At the r2SCAN+rVV10 level, α-Sn shows a bulk modulus K of 45 GPa. Experimentally, it has a bulk modulus of 43 GPa (diamond cubic (alpha)).